Calculated properties

Q: What does r²SCAN give for a (10-14)-oriented surface of ZrCo3Ga2 (space group P-3m1, no. 164) (remark: on (10−14), with the saddle 0.55 eV below the gas)?
A: The activation barrier Ea for dissociative adsorption of H2O(g) calculated with the r2SCAN functional is 0.00 eV.

Task: estimate the the study of doping limits (r2SCAN, against HSE06's band edges) result for chalcopyrite MgSiAs2 (space group I-42d, no. 122).
Answer: n-type dopability limit below the conduction-band minimum (CBM) 0.07 eV, p-type pinning energy relative to the VBM 0.04 eV and doping limit (lesser of n-type and p-type) 0.04 eV

Q: What does r2SCAN+rVV10 give for Cd8Zn23CrTe32 (space group P-42m)?
A: The crystal density is 5.71 g/cm³, the decomposition energy (negative if stable) is 24 meV/atom and the cohesive energy Ec is 2.58 eV/atom.

Task: estimate the r2SCAN+rVV10 result for Co(ClO4)2 (space group R-3, no. 148).
Answer: bulk modulus 25 GPa

Task: estimate the r²SCAN result for a (301)-oriented surface of HfVTc (space group Imma, no. 74).
Answer: surface energy σ 3.02 J m⁻²

Q: What does r²SCAN give for a (10-11)-oriented surface of Nb2Cu3Ga (space group P6_3/mmc, no. 194)?
A: The surface energy σ is 2.12 J m⁻².

Task: estimate the r²SCAN result for hexagonal Mg3BN3.
Answer: cell volume per atom 12.4 Å³/atom
In the lab, it shows a volume of 12.46 Å³/atom (diffraction).

Q: What does r²SCAN give for a neutral Fe vacancy in MnFePd6 (space group P4/mmm) (Fe-rich)?
A: The ΔEf is 2.00 eV.